Task: estimate the rSCAN result for a neutral tellurium self-interstitial in CdHg₂SeTe₂ (Imm2) (30-atom host supercell).
Answer: computed HOMO-LUMO energy gap ΔEHL 0.200 eV

Q: What does r2SCAN+rVV10 give for a (112̄0)-oriented surface of aluminum phosphide (AlP₃) (R3̄m) (d_slab = 10.6 Å)?
A: The EA is 4.97 eV.

Q: What does HSE06 give for the neutral yttrium vacancy in Y-Au-In compound Y₂Au₂In (P4/mbm) (30-atom host supercell)?
A: The density of electronic states g(E) within roughly 0.4 eV on either side of the Fermi level is 0.511 states/eV per atom.

Task: estimate the PBEsol result for SrCdSbBr (C2/m).
Answer: average volume per atom 31.5 Å³/atom

Task: estimate the rVV10 result for ZrICl (Cm).
Answer: bulk modulus K 26 GPa

Task: estimate the PBEsol result for As substituting for S (next to 2 Al) in AcAlS3 (C2/m) (1 in 18).
Answer: total spin moment ms of the cell 1 μB and highest spin moment of any atom 0.293 μB

Q: What does vdW-DF2 give for the (110) surface of BaPdZnSb2 (P4/nmm) (7.1 Å film)?
A: The workfunction is 3.62 eV.

Task: estimate the r2SCAN-L result for titanium manganese oxide (TiMnO₄) (I4̄m2).
Answer: highest spin moment of any atom 2.702 μB

Task: estimate the PBEsol result for Rb₂KAt₃(112̄0) (P3̄m1) (d_slab = 5.2 Å).
Answer: ionization potential (IP) 5.29 eV

Q: What does r2SCAN give for gold incorporated on the palladium sublattice in Co-Pd compound Co₃Pd (P4/mmm) (substituted fraction x = 1/8)?
A: The density of electronic states g(E) within roughly 0.4 eV on either side of the Fermi level is 0.799 states/eV per atom, the spin polarisation in the vicinity of the Fermi level is -65.52 %, the total spin moment ms of the cell is 47.31 μB and the highest spin moment of any atom is 2.005 μB.

Task: estimate the PET-OMat-S (machine-learned potential) result for ordered Ba₀.₅Sr₁.₅NiO₄ (Amm2).
Answer: GH 45.08 GPa, Young's modulus E in the Hill approximation 116.4 GPa, highest zone-center phonon frequency of the computed cell 492.6 cm^-1, mixing energy relative to Ba₂NiO₄ and Sr₂NiO₄ in the I4/mmm structure 11.41 meV atom⁻¹, Poisson's ratio (Voigt–Reuss–Hill average) 0.291 and longitudinal sound velocity vl (polycrystalline) 5.284 km s⁻¹

Task: estimate the r2SCAN result for the (10-10) surface of YZrP2 (R-3m) (7.7 Å film).
Answer: density of electronic states g(E) within roughly 0.2 eV on either side of the Fermi level 0.629 states/eV per atom

Task: estimate the LDA result for barium magnesium aluminum germanide (Ba₂MgAl₃Ge₄) (P4̄m2).
Answer: density of electronic states g(E) within roughly 0.4 eV on either side of the Fermi level 0.307 states/eV per atom

Task: estimate the PBEsol result for a (100)-cut slab of V-Mo compound V₆Mo (t_film ≈ 9 Å, surface ∥ parent {332}_cubic, outermost V → Ta).
Answer: workfunction 3.79 eV

Task: estimate the r2SCAN+D3(BJ)-ATM result for the (110) surface of SrCaAg2 (P4/mmm) (10.6 Å film).
Answer: surface energy γ 0.71 J/m2

Q: What does GW (G₀W₀@r2SCAN) give for magnesium manganese selenide (MgMnSe₂) (P4̄m2)?
A: The computed energy gap is 2.57 eV.

Task: estimate the PBEsol result for a (110) film of Ta5W4Ru (about 9 Å thick, with Cu for the outermost Ru).
Answer: density of electronic states g(E) within roughly 0.2 eV on either side of the Fermi level 0.791 states/eV per atom

Task: estimate the r2SCAN result for a neutral Cl-on-Se antisite (site 3 of 3) in WSe6ICl6 (P-1) (28-atom cell, from the pure elements) (remark: doubtful: it includes the strain energy of another functional's geometry).
Answer: formation energy E_f -0.25 eV

Q: What does PBEsol give for tantalum vanadium oxide (Ta₂VO₆) (Cm)?
A: The average volume per atom is 11.3 Å³/atom.
When Ta2VO6 (P42/mnm) is measured, the volume is 11.05 Å³/atom (diffraction).

Q: What does MACE-MPA-0 (machine-learned potential) give for a (112̄0)-oriented surface of scandium molybdenum oxide (ScMoO₂) (R3̄m) (d_slab = 10.6 Å)?
A: The surface energy γ is 0.77 J/m2.

Q: What does HSE06 give for bismuth oxysulfide (Pnnm)?
A: The computed energy gap is 1.60 eV.

Task: estimate the r2SCAN-L result for the V-W-Mo-Pd compound VWMoPd (I4mm) (remark: doubtful: it includes the strain energy of another functional's geometry).
Answer: heat of formation -0.02 eV/atom

Task: estimate the HSE06 result for chlorine incorporated on the sulfur sublattice (site 4 of 4) in W₂SnS₄Se₂ (P1) (substituted fraction x = 1/16).
Answer: computed largest spacing between adjacent energy levels near the Fermi level 0.452 eV and computed HOMO-LUMO energy gap ΔEHL 0.000 eV

Task: estimate the SOGGA result for neutral gallium on the silicon site in barium gallium silicide (BaGa₃Si) (I4mm) (45-atom supercell, referenced to the pure elements) (remark: doubtful: it includes the strain energy of another functional's geometry).
Answer: formation energy E_f -0.32 eV